Computed values

cubic BaFeAl<sub>3</sub> (space group Pm-3m, no. 221) by PBEsol => density of electronic states g(E) within roughly 0.4 eV on either side of the Fermi level 0.384 states/eV per atom
orthorhombic Ca<sub>2</sub>CdPAs (space group Cmc2<sub>1</sub>, no. 36) by PBEsol => orientationally averaged effective hole mass (harmonic average) 0.329 m_0, shear modulus (VRH average) 31.59 GPa, Hill-averaged Young's modulus 78.59 GPa, highest Γ-point phonon frequency of the simulation cell 286.5 1/cm, Poisson's ratio ν<sub>H</sub> in the Hill approximation 0.244, longitudinal wave velocity of the polycrystalline aggregate 4.746 km s⁻¹
tetragonal Y<sub>2</sub>ScTe<sub>2</sub> (space group P4/mbm, no. 127), Hf substitutional on Y, substitution level 1/12 by AM05 (remark: doubtful: it includes the strain energy of another functional's geometry) => substitution energy E<sub>sub</sub> 1.45 eV
orthorhombic Ag<sub>6</sub>ZnSn<sub>2</sub> (space group Immm, no. 71) by r2SCAN => unit-cell parameter a 3.088 Å, unit cell dimension b 8.033 Å, cell parameter along the c axis 14.05 Å
trigonal Mg<sub>4</sub>Au<sub>2</sub>Ag<sub>3</sub> (space group P-3m1, no. 164), Pd substitutional on Ag (14-fold site), substitution level 1/12 by HSE06 => substitution energy E<sub>sub</sub> -0.86 eV
fcc Ru, Cu substitutional, substitution level 1/27 by r2SCAN => substitution energy E<sub>sub</sub> 0.42 eV
rhombohedral B<sub>4</sub>PAsSb<sub>2</sub> (space group R3m, no. 160) by HSE06 => average electron effective mass 0.30 m_0
MnPd4Pt (space group C2/m) by PBEsol (remark: not the ground state) => bulk modulus K 200 GPa
cubic CeSb (space group Fm-3m, no. 225) by LDA => density of electronic states g(E) within roughly 0.2 eV on either side of the Fermi level 5.385 states/eV per atom, ⟨v<sub>F</sub>⟩ 0.517 10⁵ m/s, degree of spin polarisation around E<sub>F</sub> 86.04 %, largest on-site spin moment 0.687 μB; vs lab value: ordered moment = 2 μB (magnetically ordered phases, for Ce, quoted from earlier experiments)
orthorhombic Sr<sub>2</sub>NiPt<sub>5</sub>Ga<sub>8</sub> (space group Imma, no. 74), two solute atoms far from each other by HSE06 => density of electronic states g(E) within roughly 0.4 eV on either side of the Fermi level 0.325 states/eV per atom
W2SSe2Te (space group P3m1), neutral Se-on-W antisite (next to 3 S and 3 Se), 24-atom cell, from the pure elements by rev-vdW-DF2 => E<sub>f</sub> 4.69 eV
monoclinic FeNi<sub>4</sub>Al (100) (space group C2/m, no. 12), 7.6 Å thick film by HSE06 => calculated energy band gap 0.00 eV